Computed values

2H-WTe2, ultrathin sheet, 4-layer
functional: rVV10
calculated band gap: 0.9 eV
experiment: WTe2 (1T' monolayer, Pmn21): band gap = 0.06 eV (monolayer, film, ARPES)

rutile SnO2(100) surface (P4_2/mnm, no. 136), 11.9 Å slab
functional: revPBE
remark: doubtful: it includes the strain energy of another functional's geometry
surface energy: 0.9 J/m2

β-MoB(001) surface (Cmcm, no. 63), 7.7 Å slab
functional: r2SCAN meta-GGA
work function: 4.2 eV

Al3As2PO12 (C2)
functional: DFT (PBE)
density: 2.926 g/cm³
mean distance to the nearest neighbour: 1.667 Å
lattice constant a: 8.800 Å
lattice constant b: 5.154 Å
lattice constant c: 11.36 Å
β of the conventional cell: 90.34 °

Ti4PbCaBa2O12 (I4mm, no. 107)
functional: r2SCAN meta-GGA
remark: doubtful
hole mass (harmonic mean over directions): 1.621 m_e

AlN (F-43m)
functional: PET-OMat-S (machine-learned potential)
volume: 11 Å³/atom
experiment: AlN (P63mc): volume = 10.43 Å³/atom (diffraction)

GeC, ultrathin sheet
functional: revTPSS
electron affinity: 2.7 eV

Al2GaInN4 (Pm, no. 6)
functional: DFT-LDA
calculated band gap: 1.5 eV

TaAlO4(100) surface (C2/m, no. 12), 17.4 Å slab
functional: HSE06@PBE
calculated band gap: 5.7 eV

S-Al2CuMg(001) surface, 3.5 Å slab
functional: DFT (PBEsol)
work function: 4.1 eV

tetragonal perovskite TiPbO3, Sb(Pb), 12.5% Sb doping
functional: DFT (PBE)
remark: doubtful
net spin moment of the cell: 0.107 μB
largest spin moment on one atom: 0.017 μB

ordered W0.8Mo0.2, (100)-oriented film, around 13 Å thick, {211} surface in the parent cubic setting, substitutional Ru on the outermost W sites
functional: DFT (PBEsol)
mean distance to the nearest neighbour: 2.598 Å
height between the outermost atoms: 10.88 Å
distance from a replaced site to the nearest atom of the rest of the film: 2.510 Å